DFT results

crystal  symmetry  case  measured  functional  calculated Eg [eV]
GaS₂  #2  two-dimensional crystal, N = 3 layers  -  HSE06+D3  2.20
CsLuTe₂  #194  -  -  hybrid DFT (HSE06)  2.08
IrPdGe2  Pmn21  (100) surface, 5.4 Å film  -  r2SCAN+SOC  0.00
ordered Zn₂Si₀.₅Ge₀.₅O₄  #82  -  -  WC  2.39
MgRu₆V₅  -  (001)-oriented film, parent-cubic {110} orientation, thickness of about 13 Å, with replacement of the outermost ruthenium by nickel  -  hybrid DFT (HSE06)  0.00
BeGeN₂ (100)  #33  d_slab = 12.9 Å  bulk BeGeN2 (Pmc21): band gap 4.9 eV (powder, diffuse reflectance)  MS-PBEl  1.67
La3Pt2NiIn3  P-62m  (10-10) surface, 19.7 Å film  -  OFR2  0.00
NNiSiY (100)  #129  d_slab = 9.0 Å  -  hybrid DFT (HSE06)  0.00
Ga₂InRhSc₄ (112̄0)  #166  d_slab = 7.1 Å  -  DFT-PBEsol  0.00
Al3In5P2Sb6  Pm  -  -  rMS-RPBEl  0.00
Au₂Ni  #12  -  -  hybrid DFT (HSE06)  0.00
ordered In₀.₂₅Al₀.₇₅P₀.₅Sb₀.₅ (112̄0)  #156  d_slab = 8.3 Å  -  DFT-PBEsol  1.18
CoInNiSb (100)  #4  d_slab = 4.9 Å  -  HSE12s  0.00
Br₄Cs₅H (100)  #139  d_slab = 10.1 Å  -  HISS+SOC  3.57
Al₂IrRh  #225  -  -  hybrid DFT (HSE06)  0.00
Co₂SiTi  -  (110)-oriented film, t ≈ 8 Å, outermost Co atoms replaced with Rh  -  HSEsol  0.00